| Compound | Symmetry | Case | measured | Functional | Remark | Result |
|---|---|---|---|---|---|---|
| Hf₅NbN₆ | No. 164 | - | - | LDA | - | atomic volume 11.0 Å^3/atom |
| wurtzite CdSe | P63mc | +3% uniaxial strain along [0001], other dimensions held | unstrained CdSe (hexagonal, P63mc): band gap = 1.7 eV | optB88-vdW | - | computed VBM–CBM gap 0.40 eV |
| ordered W₀.₅Mo₀.₅Se₂ | - | two-dimensional structure, uniaxially strained by +1.5% along a shortest lattice vector | - | HSE06 | - | ionization potential (IP) 5.64 eV |
| γ-CuBr | F-43m | +0.8% uniaxial strain along [110] | unstrained CuBr (F-43m): highest zone-centre phonon = 138 cm⁻¹ (single crystal, 80 K, Raman) | BLYP | without LO-TO splitting | highest phonon wavenumber at q = 0 (without LO–TO splitting) 106 cm⁻¹ |
| PtNi₂Si₆ | No. 164 | - | - | rVV10 | - | DOS near E_F (about ±0.2 eV) 0.312 states/eV per atom |
| RuCuAg | I4mm | +1.5% biaxial strain in the (110) plane, other dimensions held | - | PBEsol | - | DOS near E_F (about ±0.2 eV) 0.919 states/eV per atom; mean Fermi speed 3.857 10⁵ m/s; strain energy E_s 6.902 meV per atom; mean biaxial stress (tension positive) 5.382 GPa |
| ordered Sn₀.₅Ge₀.₅O₂ | No. 65 | [001]–[010] shear strain: +3.6% | - | MACE-MPA-0 (machine-learned potential) | - | softest optical mode frequency at q = 0 (negative if unstable) 123.4 cm⁻¹ |
| ordered Mg₀.₅Zn₀.₅O | No. 123 | under biaxial strain of +3% in the (001) plane | Mg0.5Zn0.5O (alloy, P63mc): band gap = 4.5 eV (film) | LAK | - | computed minimum direct band gap 3.488 eV |